Lattice constant c: calculated and measured

LaRu2P2 (I4/mmm). Calculations give 10.58 Å with DFT-PBEsol, 10.87 Å with DFT-PBE and 10.96 Å with DFT-r2SCAN. Measurements give 10.662 Å (ThCr2Si2-type tetragonal, powder X-ray diffraction).

6H-Ba3Ru2FeO9. Calculations give 14.07 Å with PBE+U. In the lab it is 14.077 Å (6H hexagonal perovskite, 300 K, powder XRD), 14.065 Å (6H perovskite) and 14.06 Å.

LiRuF6 (R-3). Calculations give 13.49 Å with DFT-HSE06, 13.65 Å with DFT-PBE and 13.5 Å with DFT-r2SCAN. In the lab it is 13.524 Å (299 K, synchrotron powder XRD).

Cs2NaVF6 (R-3m). Calculations give 30.31 Å with DFT-r2SCAN and 30.34 Å with DFT-PBEsol. In the lab it is 30.48 Å (Cs2NaCrF6 type, powder diffraction).

Al4C3 (R-3m). Calculations give 23.91 Å with PBE+D3(BJ). In the lab it is 24.98 Å (D7_1 type).

rutile ZnF2. Calculations give 3.088 Å with DFT (LDA), 3.132 Å with DFT-PBEsol, 3.179 Å with DFT-PBE, 3.12 Å with MS2, 3.141 Å with PBE0, 3.135 Å with HSE06+D3, 3.236 Å with vdW-DF2 and 3.143 Å with DFT-HSE06. Measurements give 3.14 Å (rutile), 3.13 Å (rutile) and 3.133 Å (tetragonal).

Tl2CdGeTe4 (I-42m). Calculations give 7.163 Å with DFT-r2SCAN, 6.993 Å with DFT-PBEsol and 7.195 Å with DFT-PBE. Experiment gives 7.077 Å (175 K, diffraction).

ThNBr (P4/nmm). Calculations give 8.142 Å with DFT-r2SCAN and 7.474 Å with DFT-PBEsol. Experiment gives 7.468 Å (PbFCl type).